[evGW@r2SCAN] orthorhombic HfO3Zn [Amm2]: theoretical bandgap energy = 5.08 eV
[DFT-r2SCAN] monoclinic Ca5MnSe6 [C2/m]: theoretical bandgap energy = 2.12 eV
[evGW@r2SCAN] monoclinic AsITe [P21/m]: theoretical bandgap energy = 1.43 eV
[rVV10] PuRh2Si2 [I4/mmm], +3% biaxial strain in the (100) plane (remark: not the ground state): theoretical bandgap energy = 0.00 eV
[DFT-HSE06] Ta5C3As2 [R-3m]: theoretical bandgap energy = 0.00 eV
[HISS] monoclinic C4H8N2S2 [C2/c]: theoretical bandgap energy = 5.51 eV
[PBE0] BaCuSeF [P4/nmm]: theoretical bandgap energy = 3.24 eV; vs experiment: band gap 3.0 eV (optical measurement)
[DFT-HSE06] NiSi [Pmmn], +3.6% shear strain between [010] and [100]: theoretical bandgap energy = 0.00 eV; vs experiment: unstrained NiSi (Pnma): band gap 0 eV (metallic, no gap)